DFT results

| Formula | Space group | experiment | Method | Average volume per atom [Å³/atom] |
|---|---|---|---|---|
| ScV2O6 | Cm | - | r²SCAN+U | 11 |
| Na2BaSi2O6 | P2_1 | volume = 14.02 Å³/atom (diffraction) | r²SCAN | 14 |
| PdAg4Au7 | P-1 | - | r²SCAN | 17 |
| Sn3Se4 | R-3m | - | r²SCAN+rVV10 | 26 |
| ScPtBi | P4/nmm | - | r²SCAN | 23 |
| CuCrRhSe4 | Imma | - | r²SCAN | 20 |
| Y2SiTe | I4_1/amd | - | r²SCAN | 28 |
| La3Ni13B2 | P6/mmm | - | r²SCAN | 13 |
| CoSeO4·5H2O | P-1 | - | r²SCAN+rVV10 | 9 |
| MgAl10O16 | R3m | - | r²SCAN | 9 |
| half-Heusler TiPdSn | - | - | r²SCAN | 20 |
| Ba2Pd(AsO4)2 | C2/m | - | r²SCAN+rVV10 | 17 |
| LuRh | Pm-3m | volume = 18.53 Å³/atom (diffraction) | r²SCAN | 19 |
| iron(II) titanate (FeTiO3) | Cc | FeTiO3 (R-3): volume = 10.53 Å³/atom (diffraction) | r²SCAN+U | 11 |
| Ta2VC2 | R-3m | - | r²SCAN | 12 |
| TiCoBi | F-43m | - | r²SCAN | 18 |
| L12 trititanium aluminide | - | Ti3Al (P63/mmc): volume = 16.72 Å³/atom (300 K, diffraction) | r²SCAN | 17 |
| rhombohedral chromium(III) selenide | - | volume = 19.49 Å³/atom (diffraction) | r²SCAN | 20 |
| Sb2O5 | C2/c | volume = 11.37 Å³/atom (diffraction) | r²SCAN+rVV10 | 11 |
| Cu2MgSiS4 | Pmn2_1 | volume = 18.83 Å³/atom (293 K, diffraction) | r²SCAN | 19 |
| HoFeAl5 | P4/mmm | - | r²SCAN | 17 |
| Y4MnGa12 | Im-3m | - | r²SCAN | 19 |
| cubic CaTiO3 | Pm-3m | CaTiO3 (Pnma): volume = 11.17 Å³/atom (diffraction) | r²SCAN | 11 |
| KGeH2 | P1 | - | r²SCAN | 20 |
| zinc thiogallate (ZnGa2S4) | P-42m | - | r²SCAN | 21 |
| CsCl-type MgPd | Pm-3m | volume = 15.19 Å³/atom (diffraction) | r²SCAN | 16 |
| orthorhombic CaMoO3 | - | volume = 11.84 Å³/atom (diffraction) | GGA-PBEsol | 12 |
| bismuth copper oxysulfide (BiCuOS) | P4/nmm | - | r²SCAN | 16 |
| yttrium calcium oxyborate (Ca4YO(BO3)3) | Cm | - | r²SCAN | 12 |
| Mg8Pd | I4/mmm | - | r²SCAN | 21 |
| RbFeSi2O6 | C2/c | - | r²SCAN+U | 12 |
| perovskite potassium zinc fluoride | - | volume = 13.29 Å³/atom (diffraction) | r²SCAN | 13 |